First-principles data

compound, space group, theory, remark, formation enthalpy [eV per atom], experimental value
monoclinic Cd6SSe2Te3, C2, rev-vdW-DF2, -, -0.45, -
Mg6IrAg2, P-3m1, BEEF-vdW, -, -0.16, -
monoclinic AuBS2, P21, DFT-LDA, -, -0.23, -
trigonal BGaNP, P3m1, MS2, doubtful: it includes the strain energy of another functional's geometry, -0.10, -
cubic AsSiW6, Pm-3, r2SCAN meta-GGA, -, 0.18, -
orthorhombic CuLa4Ru, Cmmm, vdW-DF, -, -0.13, -
tetragonal Hf2Te, I4/mmm, PET-OMat-S (machine-learned potential), -, -0.29, -
monoclinic Al6HfZn3Zr2, C2/m, DFT (PBEsol), -, -0.47, -
cubic InScYZn, F-43m, DFT (PBEsol), -, -0.43, -
LuSc3In4, I4/mmm, PET-MAD-S 1.6 (machine-learned potential), -, -0.53, -
monoclinic GdLaMg2Pt4Sc4, C2/m, HSE06 hybrid DFT, -, -0.99, -
trigonal Cu3KS2, P-3m1, revTPSS, doubtful: it includes the strain energy of another functional's geometry, -0.39, -
orthorhombic Ge6IrPtSr2, Amm2, SG4, -, -0.65, -
trigonal zinc diarsenide, P-3m1, DFT-LDA, -, 0.08, ZnAs2 (P21/c): formation enthalpy -73.61 kJ/mol (emf of a molten-salt cell)
rhombohedral ordered Sn0.4Si0.2Ge0.4, R3m, DFT (PBEsol), -, 0.08, -
tetragonal Se4Tl2Zn, I-4, r2SCAN+D3(BJ), -, -0.41, -
tetragonal AsCaNZn, P4/nmm, PET-OMat-S (machine-learned potential), -, -0.39, -
tetragonal BaCoGe2Rh, I-4m2, TPSS, -, -0.54, -
monoclinic MoNb2S5Se, Cm, rVV10, -, -1.05, -
orthorhombic La2NiSn3, Pmm2, r2SCAN meta-GGA, -, -0.69, -
rhombohedral C3GeSi, R-3m, r2SCAN meta-GGA, doubtful: it includes the strain energy of another functional's geometry, 0.40, -
trigonal CaCu2Ga2La, P-3m1, optB88-vdW, -, -0.44, -
Ca2SnP2, Cmc21, r2SCAN meta-GGA, -, -0.93, -
cubic Cl2Mg3Te2, I213, PBEsol+D3, -, -1.38, -
VTi2Se6, R-3, r2SCAN+D3(BJ), -, -1.13, -
trigonal AlGa5Sb6, P31m, DFT (PBEsol), -, -0.11, -
Ta5Ru3, Cmmm, HSE06 hybrid DFT, -, -0.47, -
hexagonal BSi2Ta6, P-62m, r2SCAN meta-GGA, -, -0.49, -
Heusler Ni2SnV, -, HSE06 hybrid DFT, -, -0.27, -
rhombohedral Cd2S3TeZn2, R3m, HSE06 hybrid DFT, -, -0.73, -
ScIn2GaN4, R3m, DFT (PBEsol), -, -0.47, -
tetragonal S4SrW, I41/a, DFT-LDA, -, -1.05, -